{"compound": "InSe3Y", "space_group": "Cmc21", "method": "HSE06+D3", "calculated energy gap [eV]": 2.23}
{"compound": "Bi4O7", "space_group": "P-1", "observed": "band gap = 1.89 eV (optical gap quoted from earlier work)", "method": "G0W0 with spin-orbit coupling", "calculated energy gap [eV]": 2.35}